First-principles data

Experiment gives unstrained Cu2O (Pn-3m) a volume of 12.96 Å³/atom (diffraction). With rigid-ion Morse (force field), we obtain for cuprite dicopper oxide (biaxial ε$_∥$ = +0.5%, (001) plane) a mean atomic volume of 13 Å3/atom.